First-principles data

According to r2SCAN, V₂Mn₄Al₃ (I4/mmm) has an energy of formation of -0.27 eV/atom.
At the r2SCAN level, the point defect Nᵢ in HfTi₂C₂ (R3̄m) shows a change of the cell's net moment with one N atom added of 0.00 μB.
At the PBEsol level, the (221) surface of MgNi2Sb (Fm-3m) (no spin) (remark: perhaps lowered by a distortion) shows a surface energy of 1.02 J/m2.
According to PBEsol, the (201) Zr₃Si surface (P4₂/n) has a surface energy of 2.06 J/m2.
According to r2SCAN, the (120) facet of rubidium triborate (RbB₃O₅) (P2₁2₁2₁) has a surface energy of 0.55 J/m2.
At the r2SCAN+U level, MgFeGaO₄ (P4₁22) shows a volume of 10.3 Å³/atom.
At the r2SCAN level, TlP5 (Pmc21) shows an electronic permittivity by r2SCAN of 10.15.
According to LDA, the point defect Cᵢ in Zr₅NbC₆ (C2/m) has a binding energy of one added C atom of -3.25 eV, a volume that one added C atom takes up of 7.7 Å³ and a change of the cell's net moment with one C atom added of 0.00 μB.
At the r2SCAN level, the (102) surface of Gd2Hg (I4/mmm) shows a work function of 3.37 eV.
According to DD-RSH-CAM with spin-orbit coupling, Cd₂ZnTe₂Se (Cmc2₁) has a calculated excess of the least direct gap over the band gap by DD-RSH-CAM of 0.00 eV.
At the r2SCAN+rVV10 level, chalcopyrite MgSnAs₂ (I4̄2d) shows a net moment of 0.00 μB/atom.
According to r2SCAN, La₄PdIn₁₂ (Im3̄m) has a net moment of 0.00 μB/atom.
At the r2SCANh level, LuBi16Mg7O48 (Fmmm) shows a density of 8.06 g/cm³ and an energy above competing phases of 26 meV/atom.
According to r2SCAN, Nb₄W₂Mo₃ (I4/mmm) has a density of 11.41 g/cm³, an energy above competing phases of 1 meV/atom, a cohesive energy of 6.61 eV/atom and a states at Fermi level of 0.53 per eV per atom.
At the r2SCAN+rVV10 level, Na₂Zn₂S₃ (C2/c) shows a net moment of 0.00 μB/atom.
According to r2SCAN, Zn₅Se₄S (I4̄m2) has a net moment of 0.00 μB/atom.
At the PBEsol level, HfIrGa (P6̄2m) shows an energy of formation of -0.85 eV/atom.
According to RPBE, the (111) facet of auricupride (Cu₃Au) has an adsorption energy of H by RPBE of -0.09 eV, an adsorption energy of OH by RPBE of 0.39 eV and an adsorption energy of H less that of OH by RPBE of -0.48 eV.
According to HSE06, orthorhombic yttrium orthochromite has a calculated least direct gap of 4.51 eV.
According to r2SCAN, the (101̄0) K₆MgO₄ surface (P6₃mc) has a surface energy of 0.31 J/m2.
According to r2SCAN, against HSE06's band edges, the point defect Cdᵢ in Y₃BiO₆ (R3̄) has a defect's donor level, below the conduction-band bottom of 2.60 eV, a defect's acceptor level, above the valence-band top of 2.49 eV and a defect's deepest level, from the nearer band edge of 1.35 eV.
According to r2SCAN, the (321) PbTiO₄ surface (I4₁md) has a surface energy of 0.92 J/m2.
At the r2SCAN level, the (001) facet of aluminum orthotantalate (AlTaO₄) (C2/m) shows an adsorption energy of NH3 on a metal or metalloid ion of -1.14 eV.
According to r2SCAN, bismuth(III) selenite (Bi₂(SeO₃)₃) (P2₁/c) has a volume of 15.6 Å³/atom. Measurements on Bi2(SeO3)3 (P21/c) find a volume of 15.25 Å³/atom (293 K, diffraction).